DFT results

[DFT (r2SCAN)] Al2SeO6 (P4_2/mnm, no. 136): calculated band gap = 2.17 eV
[r2SCAN+rVV10] Fe4Ni (Fmmm, no. 69): calculated band gap = 0.00 eV
[r2SCAN+rVV10] Ga4Se3 (Pnnm, no. 58): calculated band gap = 0.83 eV
[DFT-PBEsol] ZrTa2N (P4/nmm, no. 129): calculated band gap = 0.00 eV
[DD-r2SCANH with spin-orbit coupling] Sr4Hf3TiO12 (P-1, no. 2): calculated band gap = 5.19 eV
[DFT (r2SCAN)] CdZn4Se5 (I-4m2): calculated band gap = 1.59 eV; vs experimental value: Cd0.2Zn0.8Se (alloy, zincblende, F-43m): band gap 2.37 eV (film, 300 K, spectroscopic ellipsometry)
[hybrid DFT (HSE06)] ilmenite-type CaSnO3: calculated band gap = 4.85 eV; vs experimental value: band gap 4.4 eV (powder, optical absorption)
[hybrid DFT (HSE06)] Ca3BN3 (P4/mmm): calculated band gap = 1.35 eV
[hybrid DFT (HSE06)] MgCdTe2 (P-4m2, no. 115): calculated band gap = 2.36 eV
[r2SCANh] Ca3GeN3 (R-3): calculated band gap = 1.26 eV
[r2SCAN+rVV10] C4S2F12 (P2_1/c, no. 14): calculated band gap = 4.50 eV
[hybrid DFT (HSE06)] CaRu2B2 (I4/mmm, no. 139): calculated band gap = 0.00 eV
[DD-r2SCANH with spin-orbit coupling] Mg2GeO4 (Fd-3m): calculated band gap = 7.05 eV; vs experimental value: Mg2GeO4 (spinel, Fd-3m): optical gap 5.1 eV (film, spectroscopic ellipsometry)
[DFT (r2SCAN)] DyIrIn (P-62m, no. 189) (remark: 4f levels left out): calculated band gap = 0.00 eV
[an optimally tuned hybrid with spin-orbit coupling] anti-Ruddlesden-Popper Ca4Sb2O (I4/mmm, no. 139): calculated band gap = 1.68 eV
[r2SCANh] Zn8GaO5(BO3)2(OH)3 (C2, no. 5): calculated band gap = 3.73 eV